Ti6Ge5 (Ibam) by DFT (r2SCAN) -> formation energy per atom -0.7 eV atom⁻¹ [experimental value: formation enthalpy -0.7265 eV/atom (powder, 298 K, Knudsen effusion mass spectrometry)]
Sn(SCN)F (Pnma) by rev-vdW-DF2 -> formation energy per atom -0.6 eV atom⁻¹
Ta2ReRu (Fm-3m) by DFT (r2SCAN) -> formation energy per atom -0.4 eV atom⁻¹
Y3Ir7B2 (R-3m) by DFT (r2SCAN) -> formation energy per atom -0.8 eV atom⁻¹
TlPm4Te3 (Cmmm) by r²SCAN+rVV10 -> formation energy per atom -1.4 eV atom⁻¹
Co3GaSn2 (P6/mmm) by DFT (r2SCAN) -> formation energy per atom 0.0 eV atom⁻¹
Zr2TcCo (Fm-3m) by DFT (r2SCAN) -> formation energy per atom -0.4 eV atom⁻¹
HfNiAl (P-62m) by DFT (r2SCAN) -> formation energy per atom -0.7 eV atom⁻¹
TiBe16Si15As32 (I-4) by HSEsol -> formation energy per atom -0.3 eV atom⁻¹
LuCuO2 (R-3m) by DFT (r2SCAN) -> formation energy per atom -2.6 eV atom⁻¹
SrAlSnH (P3m1) by r²SCAN+rVV10 -> formation energy per atom -0.6 eV atom⁻¹
Y3GaTe2 (C2/m) by r²SCAN+rVV10 -> formation energy per atom -1.3 eV atom⁻¹
Y6Bi17MoO36 (P1) by DFT (r2SCAN) -> formation energy per atom -1.9 eV atom⁻¹
Ca3Hg2Se5 (I-4m2) by r²SCAN+rVV10 -> formation energy per atom -1.3 eV atom⁻¹
Sc5Se6 (C2/m), no spin by DFT (r2SCAN) -> formation energy per atom -1.9 eV atom⁻¹
BaSr4Au2O8 (I4/mmm) by DFT (r2SCAN) -> formation energy per atom -2.2 eV atom⁻¹